DFT results

SrPbZr₂O₆ (#25), (010) biaxial strain, ε_∥ = +1.6%, ε_⊥ = 0 | DFT-LDA (remark: doubtful) | harmonic average of the effective mass of holes over crystal directions 1.849 m₀
CdZnS₂ (#8), +3.6% [100]/[010] shear strain | DFT (PBEsol) | electron effective mass m* 0.14 m₀
cubic SrTiO₃ (#221), 10 GPa | rSCAN (remark: doubtful) | harmonic average of the effective mass of holes over crystal directions 1.115 m₀
Pb₂HgI₆ (#156) | PBEsol+D3 | computed E_g^dir 1.857 eV
δ-WN | DFT (PBEsol) | D_calc 16.26 g cm⁻³ | mean nearest-neighbour distance 2.185 Å | unit-cell parameter a 2.847 Å | lattice constant c 2.878 Å | mean distance between the nitrogen site and the 6 closest atoms 2.185 Å; vs experimental value: density = 15940 kg/m³ (hexagonal), a = 2.893, c = 2.826 Å (simple hexagonal, 298 K)
Zn₂Al₃ (#12), under biaxial strain of +1% in the (100) plane | DFT (PBEsol) | largest Al–ligand distance in the first coordination shell 2.849 Å | (100) out-of-plane strain -1.142 %
HfMoN₂ (#164), under biaxial strain of +2% in the (0001) plane | DFT (PBEsol) | DOS near E_F (about ±0.2 eV) 0.311 states/eV per atom | mean Fermi speed 3.769 10⁵ m/s
NaCu₃OS (#160) | PBE+U+D3(BJ) | computed band-gap energy 2.25 eV
NiO (P4/nmm) | r²SCAN+SOC | DOS near E_F (about ±0.4 eV) 0.696 states/eV per atom
Mo3HfS8 (P-6m2) | DFT-LDA | V/N 17.7 Å³/atom
Sr₂ZrTiO₆ (#123) | DFT (PBE) (remark: doubtful) | electron effective mass m* 0.66 m₀
VO₂ (#227) | r2SCAN meta-GGA | D_calc 4.082 g cm⁻³ | mean nearest-neighbour distance 1.930 Å | unit-cell parameter a 8.142 Å | mean distance between the vanadium site and the 6 closest atoms 1.930 Å; vs experimental value: VO2 (monoclinic, P21/c): density = 4.65 g/cm³ (X-ray density)
In₇Te₁₀ (#155) | DFT (PBEsol) | V/N 35.4 Å³/atom; vs experimental value: volume = 35.52 Å³/atom (diffraction)
B2 NiAl (#221) | PW91 | elastic stiffness c44 114.9 GPa | free-carrier plasma energy averaged over all directions 7.175 eV | directionally averaged resistivity–mean free path product 7.365 10⁻¹⁶ Ω m² | Hill-averaged Poisson ratio 0.307 | longitudinal sound velocity v_l (polycrystalline) 6.574 km/s | isotropic aggregate V_S 3.468 km/s; vs experimental value: C44 = 116.8 GPa (single crystal), Poisson's ratio = 0.313 (298 K)
LaFeIn2 (Cmmm) | DFT (PBEsol) | D_calc 7.387 g cm⁻³ | mean nearest-neighbour distance 2.774 Å | unit-cell parameter a 4.563 Å | unit-cell parameter b 18.61 Å | lattice constant c 4.494 Å | mean distance between the iron site and the 6 closest atoms 2.573 Å
4H-SiC (#186) | DFT (PBE) | electron effective mass m* 0.36 m₀; vs experimental value: electron mass = 0.36 m_e (4H, 300 K)